DFT results

Formula, Space group, System, Method, Remark, Result, experiment
Al2Ga2SiO8, C2/m, -, HSE06@PBE, -, theoretical energy gap 5.04 eV, -
CuNiSeTe, R3m, -, DFT-PBE, -, density of electronic states g(E) within roughly 0.2 eV on either side of the Fermi level 0.587 states/eV per atom; average vF 5.329 10⁵ m/s, -
rock-salt AgBr, Fm-3m, at a pressure of 1.5 GPa, DFT-r2SCAN, -, theoretical minimum direct band gap 3.304 eV, "AgBr (phase not stated) at ambient pressure: smallest direct gap 4.44 eV (4.2 K, exciton peak plus binding energy, optical absorption)"
MgCo2O4, Pmmn, biaxially strained by -2.4% in the (100) plane, DFT-r2SCAN, doubtful, direction-averaged hole mass mh (harmonic mean) 3.255 m0, -
ordered InAs0.5P0.5, P-4m2, -, GFN1-xTB (tight binding), -, lowest q = 0 optical phonon frequency ν_opt (minus sign if imaginary) 33.32 cm^-1, -
Zr3Si3N8, R-3m, -, DFT-PBEsol, -, me* 0.50 m0, -
PtOSe, P3m1, -, rev-vdW-DF2, -, mean atomic volume 15.1 Å³/atom, -
MgSnSe2, Pmn21, -, DFT-PBEsol, doubtful: the cell's symmetry or starting geometry may have kept it from a lower structure, theoretical energy gap 0.73 eV, -
CdSn5Se6, Cmm2, -, DFT-HSE06, -, theoretical energy gap 0.00 eV, -
Ca2SnO4, Pbam, +1.2% shear strain between [100] and [010], DFT-PBEsol, -, strain energy 0.421 meV per atom; shearing stress (τ) 0.855 GPa, -
Heusler TiCo2Sn, Fm-3m, +2% uniaxial strain along [110], DFT-PBEsol, -, mean atomic volume 13.6 Å³/atom, unstrained TiCo2Sn (Fm-3m): volume 14.02 Å³/atom (diffraction)
LaIr3, R-3m, biaxially strained by -0.8% in the (0001) plane, DFT-PBEsol, -, a-axis length 5.303 Å; c 26.53 Å; mass per unit volume 16.55 g cm⁻³; mean NN distance 2.734 Å; shortest Ir–neighbor distance in the first coordination shell 2.603 Å; d_max from Ir to its first coordination shell 2.749 Å, "unstrained LaIr3 (rhombohedral PuNi3 type, R-3m): a = 5.32, c = 26.34 Å (hexagonal setting, diffraction)"
NaCuAs, P63/mmc, -, SevenNet-l3i5 (machine-learned potential), -, formation energy -0.21 eV per atom, -
Ca2TiPtO6, C2/m, +0.5% biaxial strain in the (010) plane, DFT-PBEsol, -, mean atomic volume 11.2 Å³/atom, -
TiAg3, Pm-3m, -, DFT-PBEsol, doubtful, net magnetic moment μ 0.52 Bohr magnetons per atom, -
TlGaSe2, I4/mcm, -, DFT (LDA), -, mean atomic volume 24.2 Å³/atom, volume 26.01 Å³/atom (diffraction)